C10H22MgN4O16P4 (P-1): calculated and measured properties

Volume. Calculations give 8.839 Å³/atom with PET-OMAD-S+D3(BJ) (machine-learned potential), 9.244 Å³/atom with rVV10 and 8.98 Å³/atom with r²SCAN+rVV10. Measurements give 9.42 Å³/atom (294 K, diffraction).